First-principles data

Formula  Symmetry  Case  Functional  Remark  Result  measured
Cs2LaAgI6  P-3m1  -  DFT-PBEsol  -  V/N 42.8 Å3/atom  -
NiAs-type NbS  P63/mmc  -3% biaxial strain in the (10-10) plane  vdW-DF3-opt1  without LO-TO splitting  highest optical phonon frequency at Γ 412 1/cm  -
CaIr2SiP  I4mm  -  PET-OMat-S (machine-learned potential)  -  elastic tensor component C44 77.39 GPa; isotropic Poisson ratio (VRH) 0.243; aggregate compressional wave velocity VP 5.258 km/s; speed of sound (shear waves, polycrystal) 3.063 km/s; Debye temperature from elastic constants 398.1 K  -
YAgCuSi2  I-4m2  -  PET-OMAD-S (machine-learned potential)  -  B0 110 GPa  -
ErAl2  P6/mmm  -  PET-OMat-S (machine-learned potential)  -  GH 59.07 GPa; aggregate Young's modulus Y (VRH) 141.4 GPa; elastic tensor component C11 161.7 GPa; elastic tensor component C12 39.72 GPa; elastic tensor component C13 49.25 GPa; elastic tensor component C33 109.0 GPa  -
CsVN2  Fd-3m  -  optB88-vdW  -  softest optical mode frequency at q = 0 (negative if unstable) 70.47 1/cm  -
LaYAg2  Amm2  -  DFT-PBEsol  -  isotropic Poisson ratio (VRH) 0.423; aggregate compressional wave velocity VP 3.192 km/s; speed of sound (shear waves, polycrystal) 1.166 km/s; Debye temperature from elastic constants 133.8 K  -
Ga5AlP3Sb3  P3m1  -  DFT-r2SCAN  -  calculated density 4.723 g/cm^3; average distance from each atom to its closest neighbor 2.461 Å; lattice constant a 4.101 Å; length of lattice vector c 20.13 Å; average nearest-neighbor distance at the 4-coordinate Sb site 2.587 Å  -
BaBi2Al2O7  R32  under biaxial strain of +0.75% in the (0001) plane  DD-PBE0  -  computed bandgap energy 5.76 eV  -
CuNb2S5O  P1  ε_[010] = +1.5%, uniaxial  DFT-PBEsol  without LO-TO splitting  highest optical phonon frequency at Γ 654 1/cm  -
CoNiAl2  Cm  -  DFT-r2SCAN  -  electron-phonon coupling constant λ 0.243; mean free path le of conduction electrons at 300 K 9.692 nm  -
LaLuCu2O2Te2  P4mm  -  DFT-PBEsol  -  direction-averaged hole mass mh (harmonic mean) 0.347 m_0; GH 25.45 GPa; aggregate Young's modulus Y (VRH) 69.07 GPa; elastic tensor component C11 162.6 GPa; elastic tensor component C12 47.74 GPa  -
B3N2P  I-4m2  under biaxial strain of +0.75% in the (110) plane  DFT-PBEsol  doubtful  mean κ_lat (T = 300 K) 176.2 W m⁻¹ K⁻¹; κL perpendicular to c at 300 K 198.6 W m⁻¹ K⁻¹; mean phonon thermal conductivity κph at 300 K, excluding phonon-isotope scattering 192.8 W m⁻¹ K⁻¹  -
Rb2CuAgZn2Se4  C2/m  ε_[100] = -2.4%, uniaxial  DD-r2SCANH  -  computed bandgap energy 3.29 eV  -
BeCu2Br2Cl2  Fmm2  -  DFT (LDA)  -  computed bandgap energy 1.85 eV  -
Rb2K3LiO2Te  Pmm2  -  DFT-HSE06  doubtful  direction-averaged hole mass mh (harmonic mean) 2.467 m_0  -
α-cristobalite GeO2  P41212  under biaxial strain of -1.5% in the (100) plane  DFT (LDA)  -  computed min. direct gap 3.399 eV  unstrained GeO2 (rutile, P42/mnm): band gap 4.6 eV
MgHfZnGa  Pmmm  +2.25% biaxial strain parallel to (010), zero out-of-plane strain  DFT-PBEsol  without LO-TO splitting  highest optical phonon frequency at Γ 277 1/cm  -
ordered TaZr0.5Ti0.5Si  C2/m  -  DFT-HSE06  -  DOS near EF (about ±0.4 eV) 0.465 states/eV per atom; alloy formation enthalpy from the I4/mmm parent compounds TaTiSi and TaZrSi 6.453 meV/atom  -
TaNbC  P31m  -  SevenNet-0 (machine-learned potential)  -  V/N 14.2 Å3/atom  -
SrCrO4  I41/amd  -  DFT-r2SCAN  without LO-TO splitting  highest optical phonon frequency at Γ 953 1/cm  SrCrO4 (P21/c): highest zone-centre phonon 970 cm⁻¹ (single crystal, Raman spectroscopy)
Th2As2Se  P-3m1  -  DFT-PBEsol  -  GH 18.81 GPa; aggregate Young's modulus Y (VRH) 52.62 GPa; elastic tensor component C11 107.2 GPa; elastic tensor component C12 75.97 GPa; elastic tensor component C13 73.86 GPa; elastic tensor component C33 120.9 GPa  -
ScCo4Au  F-43m  -  WC  -  net spin moment 0.92 μ_B/atom  -
Zr2TiC3  Immm  -  PBEsol+DMFT  -  largest persistent d-electron local moment in the paramagnet 0.000 μ_B; largest instantaneous d-shell magnetic moment 1.475 μ_B; effective mass enhancement 1.015  -
ScTiAg4Al2  P4/mmm  -  DFT (LDA)  -  DOS near EF (about ±0.2 eV) 0.349 states/eV per atom  -
Sr2RuCuSi2  P-4m2  -  mBEEF  -  DOS near EF (about ±0.2 eV) 0.479 states/eV per atom  -
Pt6Ge2Si  P-62m  -  MACE-MPA-0 (machine-learned potential)  -  B0 201 GPa  -
Ti2Bi5O12  C2/m  -  DFT-PBEsol  -  B0 140 GPa  -
TiO2  Pa-3  cell parameters taken from GeO2  r2SCAN+D3(BJ)-ATM  -  orientationally averaged electronic relative permittivity εr,∞ 8.284; static refractive index n(0) averaged over directions 2.878; birefringence n∥ − n⊥ relative to the optic axis 0.000  unstrained TiO2 (phase not stated): refractive index 2.9 (at 488 nm, 298 K); unstrained TiO2 (rutile, P42/mnm): electronic permittivity 7 (single crystal, direction not clearly stated), size of the birefringence 0.287 (at 589 nm)
HfVW2  F-43m  -  DFT-r2SCAN  -  V/N 16.4 Å3/atom  -
NaRhS2  P-3m1  ε_[11-20] = +1%, uniaxial  PBE0  -  computed bandgap energy 2.79 eV  -
BaCa2Br6  P-31m  -  DFT-HSE06  -  V/N 37.5 Å3/atom  -